DFT results

BaZnGe (barium zinc germanide) in P6₃/mmc, no. 194, +0.8% biaxial strain in the (0001) plane
functional: MACE-MPA-0 (machine-learned potential)
lowest optical phonon at the zone centre (negative if imaginary): 60.06 cm⁻¹

rock salt ZrO in Fm3̄m, no. 225
functional: DFT-HSE06
calculated band gap: 0.00 eV

HgTe (mercury telluride) in P4₂/mnm, no. 136, +1.5% biaxial strain in the (001) plane, other dimensions held
functional: SevenNet-0 (machine-learned potential)
remark: without LO-TO splitting
highest zone-center phonon: 120 cm⁻¹
measured: HgTe (zinc blende, F-43m): highest zone-centre phonon = 116 cm⁻¹ (film, 1.5 K, resonant Raman scattering)

NbCu₄ intermetallic in I4/m, no. 87
functional: DFT-r2SCAN
formation energy: 0.12 eV per atom

Ca2LaP2 in R-3m
functional: HSE06+D3(BJ)
remark: without LO-TO splitting
highest zone-center phonon: 307 cm⁻¹

Sn₃HfS₆Se₂ in R3̄m, no. 166
functional: PET-MAD-S 1.6 (machine-learned potential)
remark: without LO-TO splitting
highest zone-center phonon: 331 cm⁻¹

ZnN6 in C2, -2.4% biaxial strain in the (001) plane
functional: DSH
calculated smallest direct gap: 6.582 eV

Ca2VO3 in Immm, +0.8% uniaxial strain along [010]
functional: PET-OMat-S (machine-learned potential)
highest zone-centre vibration of the computed cell: 471.9 cm⁻¹
energy relative to the unstrained cell: 0.509 meV/atom
uniaxial stress, positive in tension: 1.587 GPa